{"compound": "monoclinic BaIn2O4", "space_group": "P21/c", "method": "HSE06+D3", "lattice parameter along the a axis [Å]": 10.311, "length of lattice vector b [Å]": 5.789, "c [Å]": 14.312, "β [deg]": 109.97}
{"compound": "monoclinic Cs2Hg3I8", "space_group": "Cm", "method": "revPBE", "remark": "it relaxed far from the starting structure", "lattice parameter along the a axis [Å]": 8.064, "length of lattice vector b [Å]": 23.773, "c [Å]": 9.072, "β [deg]": 110.48}
{"compound": "cubic LaPdBi", "space_group": "F-43m", "method": "DFT-LDA", "lattice parameter along the a axis [Å]": 6.784, "measured": "a = 6.82 Å"}
{"compound": "hexagonal lutetium manganite", "space_group": "P63cm", "method": "DFT (PBE)", "lattice parameter along the a axis [Å]": 6.049, "c [Å]": 11.471, "measured": "a = 6.04, c = 11.395 Å (single crystal, powder X-ray diffraction of ground crystal)"}
{"compound": "orthorhombic sodium magnesium trifluoride (NaMgF3)", "space_group": "Pnma", "method": "HSE06 hybrid DFT", "lattice parameter along the a axis [Å]": 5.508, "length of lattice vector b [Å]": 7.673, "c [Å]": 5.357, "measured": "a = 5.503 Å (291 K, X-ray powder diffraction, on the paper's own axes)"}
{"compound": "m-zirconium oxide", "method": "RPBE", "lattice parameter along the a axis [Å]": 5.230, "length of lattice vector b [Å]": 5.269, "c [Å]": 5.431, "β [deg]": 99.73, "measured": "a = 5.148, b = 5.203, c = 5.316 Å (on the paper's own axes)"}
{"compound": "monoclinic NaAsS2", "space_group": "P21/c", "method": "r2SCAN+rVV10", "lattice parameter along the a axis [Å]": 5.779, "length of lattice vector b [Å]": 11.307, "c [Å]": 5.565, "β [deg]": 92.24}
{"compound": "cubic ScCo2", "space_group": "Fd-3m", "method": "DFT (PBEsol)", "lattice parameter along the a axis [Å]": 6.743, "measured": "a = 6.921 Å (C15 Cu2Mg type)"}
{"compound": "AlB2-type chromium diboride", "method": "DFT (PBEsol)", "lattice parameter along the a axis [Å]": 2.939, "c [Å]": 2.997, "measured": "a = 2.97, c = 3.074 Å (AlB2 type)"}
{"compound": "tetragonal Ba2TbNbO6", "space_group": "I4/m", "method": "HSE06 hybrid DFT", "lattice parameter along the a axis [Å]": 5.961, "c [Å]": 8.497, "measured": "a = 5.984, c = 8.482 Å (diffraction)"}
{"compound": "orthorhombic Ag2Nb(S2)(P2S6)", "space_group": "Pnma", "method": "vdW-DF3-opt2", "lattice parameter along the a axis [Å]": 12.114, "length of lattice vector b [Å]": 26.643, "c [Å]": 6.739, "measured": "a = 12.219, b = 26.372, c = 6.752 Å (diffraction, on the paper's own axes)"}
{"compound": "body-centered cubic potassium metal", "method": "vdW-DF3-opt2", "lattice parameter along the a axis [Å]": 5.170, "measured": "a = 5.334 Å (bcc, 293 K)"}